Computed values

Calculations on a two-dimensional (2D) nanosheet of germanous oxide with r2SCAN meta-GGA yield a mean distance to the nearest neighbour of 1.939 Å, a height between the outermost atoms of 2.289 Å, a lattice constant a of 2.966 Å, a lattice constant b of 4.326 Å and a mean distance from the Ge site to its 3 nearest neighbours of 1.940 Å. Experimentally, MnPd2Sb (Fm-3m) has an ordered moment of 4.4 μB (for Mn, magnetic and neutron diffraction study). With TPSS, we obtain for Heusler MnPd2Sb in Fm-3m a density of states within about 0.4 eV of the Fermi level of 0.432 states/eV per atom, a spin polarisation near the Fermi level of -9.13 % and a largest spin moment on one atom of 4.006 μB. Measurements on Ta (Im-3m) find a volume of 18.06 Å³/atom (diffraction). Calculations on Ta in Im-3m with RPBE yield a volume of 18.6 Å³ per atom. Experimentally, InSe (P63/mmc) has a highest zone-centre phonon of 227 cm⁻¹ (micro-Raman at room temperature). Calculations on β-indium(II) selenide with DFT-LDA (remark: without LO-TO splitting) yield a top optical phonon of 229 cm⁻¹. With PET-OMat-S (machine-learned potential), we obtain for CuAuZn2Ge2 in R3m a lowest optical phonon at the zone centre (negative if imaginary) of 36.31 cm⁻¹. Calculations on monoclinic ordered InP0.375As0.625 in Pm (+2% biaxial strain in the (001) plane) with r2SCAN meta-GGA yield a lattice constant a of 7.532 Å, a lattice constant b of 4.351 Å, a lattice constant c of 14.00 Å, a density of 5.100 g/cm³, a mean distance to the nearest neighbour of 2.607 Å and a shortest distance from As to its first shell of neighbours of 2.635 Å. With DFT (PBEsol), we obtain for trigonal TlGaPAs in P3m1 (-2% uniaxial strain along [0001]) (remark: doubtful) a density of states within about 0.2 eV of the Fermi level of 0.043 states/eV per atom. With DFT (PBEsol), we obtain for trigonal ordered Ga0.5Al0.5P in P3m1 (remark: doubtful) a mean electron mass of 0.33 electron masses. Calculations on L12 PdFe3 (no spin) with DFT-LDA yield a density of states within about 0.4 eV of the Fermi level of 1.972 states/eV per atom. With PET-OMat-S (machine-learned potential), we obtain for InAlN2 in P3m1 (-1% biaxial strain in the (0001) plane) an energy relative to the unstrained cell of 2.588 meV/atom and a mean in-plane stress, positive in tension of -3.177 GPa. With PBEsol+SOC, we obtain for orthorhombic ordered GaP0.25As0.75 in Amm2 (-1.5% biaxial strain in the (001) plane) a hole mass (harmonic mean over directions) of 0.106 m_e. With PET-OMat-S (machine-learned potential), we obtain for CoNiAl2 in P21 (at 3 GPa) a volume of 12.0 Å³ per atom.